{"compound": "Ag2RuF6", "space_group": "P42/mnm", "method": "r2SCAN", "electron effective mass [m_e]": 16.00}
{"compound": "SrMnSn", "space_group": "P4/nmm", "method": "r2SCAN", "volume [Å³/atom]": 28, "experiment": "volume = 28.01 Å³/atom (diffraction)"}
{"compound": "Sc4Ir2Zn", "space_group": "R-3m", "method": "r2SCAN", "unscreened plasma energy of free electrons [eV]": 3.78, "least unscreened plasma energy over polarisations [eV]": 3.55, "lowest plasmon [eV]": 13.25, "sunlight absorbed by an opaque piece [%]": 50, "daylight through a 10 nm film [%]": 33, "width of hyperbolic range [eV]": 0.00}
{"compound": "Rh2Se3", "space_group": "P-31c", "method": "r2SCAN", "reflectance (450 nm) [%]": 45, "reflectance (550 nm) [%]": 47, "reflectance (633 nm) [%]": 48, "reflectance (650 nm) [%]": 49}
{"compound": "ScIrPtZn", "space_group": "F-43m", "method": "r2SCAN", "mean Bader basin volume (Sc) [Å³]": 9.0, "mean Bader basin volume (Ir) [Å³]": 20.7, "mean Bader basin volume (Pt) [Å³]": 20.5, "mean Bader basin volume (Zn) [Å³]": 11.0}
{"compound": "MnAs2", "space_group": "C2/m", "method": "r2SCAN", "volume [Å³/atom]": 17}
{"compound": "Ti2Co3Si2", "space_group": "R3m", "method": "r2SCAN", "volume [Å³/atom]": 13}
{"compound": "Sn2O(CN2)", "space_group": "Pccn", "method": "r2SCAN", "gap slope with pressure [meV/GPa]": -261, "computed gap slope with log volume [eV]": 5.84, "computed least direct gap slope with log volume [eV]": 4.94, "hydrostatic bulk modulus [GPa]": 22.4}